[GGA-PBEsol] Ba2SH2 (#164): lowest Γ-point phonon frequency excluding acoustic modes (imaginary reported as negative) = 71.90 cm^-1, one-third of the trace of the high-frequency dielectric tensor = 4.392, directionally averaged long-wavelength refractive index = 2.096, birefringence Δn (n_e − n_o) = 0.014
[GGA-PBEsol] In3GaP2As2 (#38), strained +1.12% in shear between [100] and [010]: strain energy = 0.212 meV/atom, shear stress = 0.237 GPa
[CAM-B3LYP] Sc4La3BiO12 (P1): computed E_gap = 7.61 eV
[GW (G0W0 from r²SCAN)] Sc8S5O7 (#5): computed E_gap = 3.45 eV
[PET-MAD-S 1.6 (machine-learned potential)] Mo2CuGa (#47), using the V2CuGa cell parameters: lowest Γ-point phonon frequency excluding acoustic modes (imaginary reported as negative) = 101.3 cm^-1
[MACE-MPA-0+D3(BJ) (machine-learned potential)] SrMg2TeO6 (R-3): volume per atom = 12.7 Å^3/atom
[HSE] IrSi2 (#140): volume per atom = 14.1 Å^3/atom
[LDA] Li2TeBr6 (#162): maximum zone-centre vibrational frequency of the computational cell = 287.6 cm^-1
[r²SCAN] CdAs2 (I4122), -1.6% uniaxial strain along [110]: volume per atom = 25.2 Å^3/atom
[EAM (force field)] NiAuCu2 (#160): lowest Γ-point phonon frequency excluding acoustic modes (imaginary reported as negative) = 51.79 cm^-1
[GGA-PBEsol] SrTaIr (#129): C33 = 52.10 GPa, C44 = 27.82 GPa, direction-averaged ω_p = 3.894 eV, ħω_p,ab = 4.650 eV, Drude ħω_p (c-axis component) = 1.495 eV, direction-averaged resistivity scaling figure of merit (ρ_0λ) = 15.64 10⁻¹⁶ Ω m²
[GGA-PBEsol] MgSiO3 post-perovskite (Cmcm), +1% uniaxial strain along [010]: volume per atom = 8.2 Å^3/atom [observed: unstrained MgSiO3 (Pbca): volume 10.41 Å³/atom (diffraction)]
[r²SCAN] In4NPAs2 (#156), (10-10) biaxial strain, ε = +3%: mean density of states in a window of roughly ±0.2 eV centred on E_F = 0.092 states/eV per atom, strain energy = 15.75 meV/atom, avg. in-plane stress (+ = tension) = 3.393 GPa
[SevenNet-l3i5 (machine-learned potential)] Ti2CuAg3 (P-6m2), +1.5% biaxial strain in the (11-20) plane, other dimensions held: strain energy = 5.345 meV/atom, avg. in-plane stress (+ = tension) = 3.323 GPa
[AM05] In2Ga3P3S3 (#25): directional harmonic mean hole mass ⟨1/m_h*⟩⁻¹ = 0.890 mₑ
[r²SCAN] Sn3Ge3Si4 (#160): unit cell dimension a = 4.135 Å, lattice constant c = 50.80 Å, ρ = 4.545 g/cm^3, nearest-neighbor distance averaged over all atoms = 2.459 Å
[GGA-PBEsol] Sn2Ge5Si (#156): formation energy per atom = 0.07 eV per atom
[GGA-PBEsol] ScTaO4 (I-4m2): C13 = 123.8 GPa, C33 = 190.2 GPa, C44 = 32.66 GPa, polycrystalline Poisson's ratio ν (Hill average) = 0.358, aggregate compressional wave velocity V_P = 6.393 km/s, S-wave velocity of the polycrystalline material = 3.007 km/s
[r²SCAN] tetragonal LaVO4 (I41/amd): volume per atom = 15.2 Å^3/atom [observed: LaVO4 (P21/c): volume 13.91 Å³/atom (diffraction)]
[PET-OMat-S (machine-learned potential)] α-SnS (Pnma), +1% uniaxial strain along [001]: volume per atom = 25.7 Å^3/atom [observed: unstrained SnS (Pnma): volume 24.19 Å³/atom (diffraction)]
[mTASK] BaMg2O3 (Immm): computed direct band gap = 5.408 eV
[HSE12] Ta6CN2 (#149): volume per atom = 13.3 Å^3/atom
[r²SCAN] CsRbGeBr2Cl2 (#107): formation energy per atom = -1.60 eV per atom
[LDA] B1 zinc(II) oxide: volume per atom = 9.4 Å^3/atom [observed: ZnO (P63mc): volume 11.90 Å³/atom (293 K, diffraction)]
[GW (G0W0 from HSE06)] Bi2TeO6 (#68): computed direct band gap = 3.658 eV
[HSE] calcium indium oxide (#227), (001) biaxial strain, ε = -3.6%: lowest Γ-point phonon frequency excluding acoustic modes (imaginary reported as negative) = 89.11 cm^-1
[r²SCAN+SOC] GaAl3N2P2 (#156): volume per atom = 15.3 Å^3/atom
[r²SCAN] MnGa2Sn6 (#189) (remark: not the ground state): formation energy per atom = 0.17 eV per atom
[r²SCAN] Ti3C2Si (P63/mmc): formation energy per atom = -0.97 eV per atom
[TASK] Ag2ZnGeSe3S (Cm): directional harmonic mean hole mass ⟨1/m_h*⟩⁻¹ = 0.365 mₑ
[GGA-PBEsol] CaPdSb2O6 (#146), using the CaPdBi2O6 cell parameters: nearest-neighbor distance averaged over all atoms = 2.043 Å, mean bond length between the Sb site and its 6 nearest neighbours = 2.365 Å
[HSE] Pb2S3 (#166), using the Sn2S3 cell parameters: computed E_gap = 0.00 eV